gamma-GaSe, two-dimensional crystal, number of layers: 1; LDA (remark: doubtful: it includes the strain energy of another functional's geometry); E_form -0.50 eV per atom
LiZn3 in P63/mmc; MACE-MPA-0 (machine-learned potential); E_form -0.17 eV per atom
BiInSb4Te9 in No. 8; PET-MAD-S 1.6+D3(BJ) (machine-learned potential); E_form -0.22 eV per atom
MgO3Zn2 in No. 36; r2SCAN (remark: doubtful: it includes the strain energy of another functional's geometry); E_form -2.08 eV per atom
BiLi4S8SbSc2 in No. 2; PBEsol; E_form -1.27 eV per atom
GaS8W4 in No. 216; PET-OMat-S (machine-learned potential); E_form -0.67 eV per atom
GeO4Sn in No. 109; TPSS; E_form -1.71 eV per atom
Au5Li2 in No. 12; PBE; E_form -0.28 eV per atom
InSbTe3 in No. 160; LDA; E_form -0.20 eV per atom
AlGaAs2 in P4/mmm; PET-OMat-S (machine-learned potential); E_form -0.09 eV per atom
A-type La2O3; PBE (remark: doubtful: it includes the strain energy of another functional's geometry); E_form -3.44 eV per atom; vs experiment: formation enthalpy = -428.7 kcal/mol, or -3.718 eV/atom (hexagonal, 298.15 K)
HfN2W in No. 187; LDA; E_form -1.31 eV per atom
Fe3Mn in No. 166; PET-OMat-S (machine-learned potential); E_form 0.08 eV per atom
H4CdZnO4 in P2/m, sheet, 1 layer; LDA (remark: doubtful: it includes the strain energy of another functional's geometry); E_form -1.23 eV per atom
MoSi6W2 in No. 21; PBE (remark: doubtful: it includes the strain energy of another functional's geometry); E_form -0.31 eV per atom
PbFCl-type ClOSm; PBEsol; E_form -2.87 eV per atom; vs experiment: formation enthalpy = -3.437 eV/atom (powder, average of published experimental values)